## RbTlPdF3Br (space group Pm), +2% biaxial strain in the (001) plane
PET-OMat-S (machine-learned potential) results
V/N: 24.9 Å³/atom

## K₂ZnSe₂ (space group Immm, No. 71)
SevenNet-l3i5 (machine-learned potential) results
V/N: 29.3 Å³/atom

## Cd₂NF (space group I4₁/amd, No. 141)
PBEsol results
V/N: 14.5 Å³/atom

## NaSbSe2 (space group R-3m), -1.5% biaxial strain in the (11-20) plane
PET-OMat-S (machine-learned potential) results
V/N: 25.9 Å³/atom

## MgSiO₃ post-perovskite
HISS results
V/N: 8.0 Å³/atom
measured: MgSiO3 (Pbca): volume 10.39 Å³/atom (diffraction)

## Ag (space group Fm-3m), -1.5% biaxial strain in the (111) plane
optB88-vdW results
V/N: 17.5 Å³/atom
measured: unstrained Ag (Fm-3m): volume 17.05 Å³/atom (293 K, diffraction)

## Al₃In₂As₅ (space group Imm2, No. 44)
TM results
V/N: 24.6 Å³/atom

## Ge3Si7 (space group R3m), -0.75% biaxial strain in the (0001) plane
HSE06 results
V/N: 20.6 Å³/atom

## Mg4ZnGa (space group I422)
HSE06 results
V/N: 20.3 Å³/atom

## LaGa₂ (space group Fd-3m, No. 227)
r2SCAN results
V/N: 21.6 Å³/atom
measured: LaGa2 (P6/mmm): volume 23.72 Å³/atom (293 K, diffraction)

## Ta3NbV4Al4 (space group Pmm2)
BEEF-vdW results
V/N: 15.6 Å³/atom

## Ti2Pt2GaSb (space group I-42d)
PET-OMat-S (machine-learned potential) results
V/N: 19.1 Å³/atom